First-principles data

crystal	symmetry	system	method	remark	result	lab value
CuMnTe2	P4/mmm, tetragonal	-	r2SCAN	-	spin polarization ratio near the Fermi energy 16.71 %; largest atomic spin magnetic moment 4.209 μB	-
In2Mn6CN	P4/mmm, tetragonal	-	PET-OMat-S (machine-learned potential)	-	ΔE_f -0.12 eV per atom	-
Sc2GeHfO7	Cm, monoclinic	-	PBE	-	average electron effective mass 1.64 m_0	-
sodium lanthanum titanate	Amm2, orthorhombic	-	PBE	doubtful: it includes the strain energy of another functional's geometry	ΔE_f -3.02 eV per atom	-
β-cobalt metal	-	-	PBE	-	θ_D^el 497.0 K	Debye temperature 410 K (cubic)
cadmium oxyorthosilicate	P4/nmm, tetragonal	+1% biaxial strain in the (001) plane, other dimensions held	PBEsol	-	mean nearest-neighbour (NN) spacing 1.911 angstrom; minimum first-shell distance around Cd 2.153 angstrom; largest Cd–ligand distance in the first coordination shell 2.492 angstrom	-
SnS2	-	sheet	GLLB-SC	-	calculated minimum vertical band gap 3.056 eV	-
C11b niobium disilicide	I4/mmm, tetragonal	-	RPBE	-	density of electronic states g(E) within roughly 0.2 eV on either side of the Fermi level 0.312 states/eV per atom; avg. Fermi velocity v_F 6.763 10⁵ m/s	-
FeRh	Cmmm, orthorhombic	-	WC	-	net magnetization 1.59 Bohr magnetons per atom	FeRh (CsCl-type, Pm-3m): saturation moment per atom 1.85 μB (polycrystal, 52.0 at.% Rh; high-temperature ferromagnetic phase, extrapolated to 0 K, magnetization)
B2AlGaO6	R-3, rhombohedral	at 15 GPa	PBE	-	unit-cell parameter a 4.493 angstrom; c 13.67 angstrom; density 4.467 g/cc; mean nearest-neighbour (NN) spacing 1.486 angstrom; average B-site bond length (3 nearest neighbors) 1.374 angstrom	-
rock-salt lanthanum monoarsenide	-	+0.5% uniaxial strain along [110]	MACE-MPA-0 (machine-learned potential)	-	softest optical mode frequency at q = 0 (negative if unstable) 118.1 cm-1	-
Bi4In3Ag5	Pmm2, orthorhombic	-	PBEsol	-	calculated band gap E_g 0.00 eV	-
PtSeTe	P3m1, trigonal	+2.4% uniaxial strain along [11-20]	SCAN	-	calculated band gap E_g 0.00 eV	-
InMgSe2I	P2/m, monoclinic	-	PET-OMat-S+D3(BJ) (machine-learned potential)	-	softest optical mode frequency at q = 0 (negative if unstable) 38.27 cm-1	-
NiPdPtFe	Pmmm, orthorhombic	-3.6% biaxial strain in the (010) plane	SevenNet-0 (machine-learned potential)	-	V/N 13.2 A^3/atom	-
tetragonal chromium monoboride	I41/amd, tetragonal	+2.25% shear strain between [110] and [001]	r2SCAN	-	density of electronic states g(E) within roughly 0.2 eV on either side of the Fermi level 0.499 states/eV per atom; strain energy per atom 3.127 meV atom⁻¹; shear stress σ_s 5.420 GPa	-
CdSiCO	P3m1, trigonal	-	MACE-MPA-0 (machine-learned potential)	-	softest optical mode frequency at q = 0 (negative if unstable) -251.0 cm-1	-
Ni5Pt3CoFe3	Pmm2, orthorhombic	+3% biaxial strain in the (001) plane	PBEsol	-	unit-cell parameter a 3.719 angstrom; b-axis length 3.722 angstrom; c 10.58 angstrom; density 12.53 g/cc; mean nearest-neighbour (NN) spacing 2.557 angstrom; minimum first-shell distance around Fe 2.557 angstrom	-
BiSbSeTe2	Cm, monoclinic	-	PET-OMat-S (machine-learned potential)	-	V/N 34.5 A^3/atom	-
Ge2SeTe	Cm, monoclinic	Cm order with 50% unlike pairs	r2SCAN	-	unit-cell parameter a 13.68 angstrom; b-axis length 4.064 angstrom; c 11.89 angstrom; density 5.659 g/cc; mean nearest-neighbour (NN) spacing 2.667 angstrom	-
L10 NiFe	P4/mmm	+1% biaxial strain in the (110) plane	PBEsol	-	unit-cell parameter a 2.463 angstrom; c 3.570 angstrom; density 8.782 g/cc; mean nearest-neighbour (NN) spacing 2.463 angstrom; minimum first-shell distance around Ni 2.463 angstrom; largest Ni–ligand distance in the first coordination shell 2.508 angstrom	unstrained NiFe (P4/mmm): a = 2.533, c = 3.582 Å (diffraction); unstrained NiFe (tetrataenite, P4/mmm): density 8.275 g/cm³ (calculated from cell)
PtHfS4	P2/m, monoclinic	-	rev-vdW-DF2	doubtful	directionally averaged hole effective mass (harmonic mean) 0.580 m_0	-
ScRh6C2Se2	Pm	+1% biaxial strain in the (010) plane	PET-MAD-S 1.6 (machine-learned potential)	-	V/N 14.6 A^3/atom	-
WCdSr2O6	Pmmn, orthorhombic	-	r2SCAN	-	V/N 14.0 A^3/atom	-